First-principles data

| Formula | Space group | System | Functional | Remark | Atomic volume [Å3/atom] | expt. |
|---|---|---|---|---|---|---|
| Co2PtNiSi4 | Pm | P = 6 GPa | DFT (PBE) | - | 12.4 | - |
| Ta6MnCoC8 | C2/m | biaxial ε_∥ = -1%, (100) plane | DFT (PBEsol) | - | 10.0 | - |
| Sr2TiSnO6 | Pmm2 | - | DFT (PBEsol) | - | 12.9 | - |
| Co3Ni3Cd2N2 | Pmmm | +3% uniaxial strain along [100] | PET-OMat-S (machine-learned potential) | - | 11.6 | - |
| Sr2HfMnO6 | P4/mmm | - | SevenNet-l3i5 (machine-learned potential) | not the ground state | 13.1 | - |
| CaZnAsI | R3m | - | PW91+U | - | 30.9 | - |
| BiSbSeTe2 | R3m | - | DFT-LDA | - | 30.3 | - |
| MnFePt2 | Pmmm | +0.8% strain applied along the [010] axis | DFT (PBE) | - | 14.3 | - |
| C3Si2 | R3m | biaxial ε_∥ = -1%, (11-20) plane | MEAM (force field) | - | 8.7 | - |
| Zn2SSe | P3m1 | +1.2% biaxial strain in the (0001) plane | DFT-LDA | - | 20.6 | - |
| Mg2CrMoO8 | Amm2 | -1.5% strain applied along the [100] axis | LDA+U | - | 12.0 | - |
| CuAu-ordered copper indium selenide | - | P = 2 GPa | PET-MAD-S 1.6 (machine-learned potential) | - | 23.8 | CuInSe2 (I-42d) at ambient pressure: volume = 24.26 Å³/atom (diffraction) |
| vacancy-ordered double perovskite cesium chlorostannate | Fm-3m | - | r2SCAN meta-GGA | - | 31.7 | volume = 30.77 Å³/atom (diffraction) |
| rock-salt VN | Fm-3m | - | MS2 | - | 8.7 | volume = 8.82 Å³/atom (293 K, diffraction) |
| ordered Si0.5Ge0.5 | I2_12_12_1 | - | r2SCAN meta-GGA | - | 21.3 | - |
| InSb (indium monoantimonide) | - | +1% strain applied along the [111] axis | PET-MAD-S 1.6 (machine-learned potential) | - | 35.2 | unstrained InSb (F-43m): volume = 33.98 Å³/atom (diffraction) |
| L10 NiMn | - | - | DFT (PBEsol) | - | 12.0 | volume = 11.89 Å³/atom (diffraction) |
| WC-type molybdenum mononitride | P-6m2 | +2% strain applied along the [1-100] axis | DFT (PBE) | - | 10.3 | unstrained MoN (P63mc): volume = 10.01 Å³/atom (diffraction) |
| CuZnS2 | Pmc2_1 | - | SevenNet-l3i5 (machine-learned potential) | - | 19.0 | - |
| HfZrWC | P-6m2 | - | RPBE | - | 16.8 | - |
| RuFe6 | C2/m | -1.5% strain applied along the [010] axis | PET-OMat-S (machine-learned potential) | - | 11.9 | - |
| RuCo3GeSi3 | R3 | - | PET-OMat-S (machine-learned potential) | - | 11.9 | - |
| SiO2 (silicon(IV) oxide) | P6_322 | biaxial ε_∥ = +2.4%, (10-10) plane | DFT (PBE) | - | 16.9 | unstrained SiO2 (P3221): volume = 12.57 Å³/atom (diffraction) |
| HfTaS3Se | P3m1 | -1.5% strain applied along the [1-100] axis | PBE+D3(BJ) | - | 20.4 | - |
| ThCr2Si2-type BaRh2As2 | I4/mmm | +1% uniaxial strain along [100] | r2SCAN meta-GGA | - | 21.5 | - |
| 10H-carborundum | P3m1 | - | r2SCAN+D4 | - | 10.3 | volume = 10.34 Å³/atom (diffraction) |
| HfWCSi | R3m | -1% strain applied along the [1-100] axis | MACE-MPA-0 (machine-learned potential) | - | 14.0 | - |
| Pt3S2Se4 | C2/m | 44% unlike-species pairs, C2/m ordering | PBE+D3(BJ) | - | 19.1 | - |
| Ga2NP | P-6m2 | - | DFT-LDA | - | 18.8 | - |
| ordered Mg0.5Zn0.5O | P3m1 | biaxial ε_∥ = +3%, (0001) plane | DFT-LDA | - | 11.5 | - |
| ordered AgCd0.5Mg0.5 | P4/mmm | - | DFT (PBE) | - | 19.0 | AgCd0.5Mg0.5 (Fm-3m): volume = 18.29 Å³/atom (diffraction) |
| ordered Ge0.2Si0.8C | I-4 | -2% strain applied along the [110] axis | DFT-LDA | - | 10.2 | - |